Simulation summary

According to PBEsol, orthorhombic WNbZr [Imma] has a volume of 18.8 Å³/atom.
According to OFR2, tetragonal NiCoP [P4/nmm] (+1.5% (100) biaxial strain) has a volume of 10.7 Å³/atom.
According to r2SCAN, trigonal MnMgTeO₆ [P312] (P = 4 GPa) (remark: not the ground state) has a total magnetic moment per atom of 0.33 μB/atom.
At the r2SCAN level, cubic GaZnRhIr [F4̄3m] shows a second-order elastic constant C44 of 108.7 GPa, an isotropic Poisson ratio (VRH) of 0.309, a longitudinal sound velocity v_l (polycrystalline) of 5.190 km/s, a polycrystalline transverse sound velocity of 2.727 km/s and a Θ_D (elastic) of 380.7 K.
According to HSE06, hexagonal Au₃Co₂Ti₃ [P6̄2m] (P = 8 GPa) (remark: doubtful: the average over energy may be far from the value at the Fermi level itself, and can even change the other way) has an electronic density of states near the Fermi level (within about 0.2 eV) of 0.439 states/eV per atom.
At the r2SCAN level, orthorhombic Ga₄InP₄Sb [Imm2] (remark: doubtful) shows an effective mass of electrons of 0.09 mₑ.
At the PET-OMat-S (machine-learned potential) level, trigonal BiIn₂NiPd [P3m1] shows a formation enthalpy of -0.16 eV/atom.
According to HSE06, monoclinic SnZnY₂O₆ [C2/m] has a density of 6.101 g/cm^3, a mean nearest-neighbor separation of 2.072 Å, a cell length a of 9.864 Å, a b-axis lattice constant of 5.528 Å, a c of 5.422 Å and a lattice parameter β (conventional cell) of 122.5 deg.
According to r2SCAN, tetragonal Zn₂OS [I4̄2d] has a calculated minimum direct band gap of 1.726 eV.
At the r2SCAN level, orthorhombic Ta₃N₅ shows a cell length a of 3.880 Å, a b-axis lattice constant of 10.28 Å, a c of 10.31 Å, a density of 9.902 g/cm^3, a mean nearest-neighbor separation of 1.998 Å and a shortest Ta–X distance (X in the first shell) of 1.951 Å. As measured, it has a = 3.886, b = 10.212, c = 10.262 Å (diffraction, on the paper's own axes) and a density of 9.85 g/cm³.
At the rMS-RPBEl level, Sc2MoO6 [I-42m] shows a volume of 12.6 Å³/atom.
According to r2SCAN, Cr2AgCu [P4/mmm] has a formation enthalpy of 0.25 eV/atom.
At the r2SCAN level, rhombohedral AlRh₃La₂ [R3̄m] (remark: without LO-TO splitting) shows a top zone-centre optical mode of 325 cm-1.
At the G0W0+BSE level, monoclinic PbGe₃Te₄ [Pm] (remark: doubtful: the cells may differ in a second way, such as a distortion that only some of them made, so their differences needn't come from the stated change) shows a 50th-percentile optical transition energy of 2.043 eV.
At the r2SCAN level, Sc2Sb4O8BrCl [I4/mmm] shows a second-order elastic constant C13 of 37.53 GPa, a second-order elastic constant C33 of 95.97 GPa, a second-order elastic constant C44 of 32.25 GPa, an isotropic Poisson ratio (VRH) of 0.260, a longitudinal sound velocity v_l (polycrystalline) of 5.254 km/s and a polycrystalline transverse sound velocity of 2.990 km/s.
At the r2SCAN level, orthorhombic GaCuZn₂Se₄ [Amm2] shows a formation enthalpy of -0.66 eV/atom.
At the SevenNet-0 (machine-learned potential) level, tetragonal Mg₅Hg₂S₇ [I4̄m2] shows a volume of 24.2 Å³/atom.
At the HSE06+D3 level, rhombohedral SnLa₂Br₂ [R3̄m] shows a calculated minimum direct band gap of 0.840 eV and an orientationally averaged effective hole mass (harmonic average) of 0.549 mₑ.
At the PBEsol+DMFT level, trigonal Sn₂TiSc₃N₂ [P3m1] shows a long-time d-shell moment in the paramagnet (maximum over sites) of 0.154 Bohr magnetons, a largest instantaneous d-shell moment m_inst of 1.574 Bohr magnetons and a ratio of the quasiparticle effective mass to the band mass of 1.097.
According to LDA, orthorhombic NiCo₅NbTi [Pmm2] (constrained to the TiNbCo₅Al lattice) has an electronic density of states near the Fermi level (within about 0.2 eV) of 1.175 states/eV per atom, a spin polarization around the Fermi energy of -0.83 % and a max. atomic spin moment m_s of 0.079 Bohr magnetons.
At the PBEsol level, LaCrC2 [Amm2] (spins 120° spiral) (remark: doubtful) shows a total energy with respect to the solution started from parallel spins of 74.74 meV per Cr atom.
At the vdW-DF-cx level, cubic SnSc₃ [Pm3̄m] shows a calculated band-gap energy of 0.00 eV.
At the r2SCAN level, BaNiPb3 [I4mm] shows a volume of 28.2 Å³/atom.
According to PET-OMAD-S+D3(BJ) (machine-learned potential), monoclinic Mg₃S₂Se [Cm] has an energy relative to the Cc ordering of 2.479 meV/atom.
At the LDA level, Ta3Mo4 [I4mm] shows an electronic density of states near the Fermi level (within about 0.2 eV) of 0.552 states/eV per atom.
At the r2SCAN0 level, triclinic Ga₅NPAs₃ [P1] (Cm ordered phase, 42% dissimilar pairs) shows a calculated band-gap energy of 1.49 eV.
At the r2SCAN level, Sc4LiAg3 [P4/mmm] shows a density of 5.253 g/cm^3, a mean nearest-neighbor separation of 2.951 Å, a cell length a of 3.428 Å, a c of 13.73 Å and an avg. NN distance at the Li site (8 neighbors) of 3.008 Å.
At the r2SCAN level, tetragonal RuTiTa₆ [I4/mmm] shows an electronic density of states near the Fermi level (within about 0.2 eV) of 0.978 states/eV per atom.
According to PBEsol, tetragonal Sn₂CoNiSr [P4/nmm] (+0.5% (001) biaxial strain) has an electronic density of states near the Fermi level (within about 0.2 eV) of 0.859 states/eV per atom, a strain energy E_s of 0.185 meV/atom and an average in-plane stress (σ_xx + σ_yy)/2 (tensile > 0) of 0.428 GPa.
According to HSE06+D3, monoclinic CCl₃F₃Si [C2/m] (uniaxial [100] strain of +0.8%) has a calculated minimum direct band gap of 7.934 eV.
At the HISS level, Na2TiN2 [P-3m1] shows an electronic density of states near the Fermi level (within about 0.2 eV) of 0.166 states/eV per atom.
At the LDA level, hexagonal BiIn₂Ni₃ [P6/mmm] shows a volume of 16.8 Å³/atom.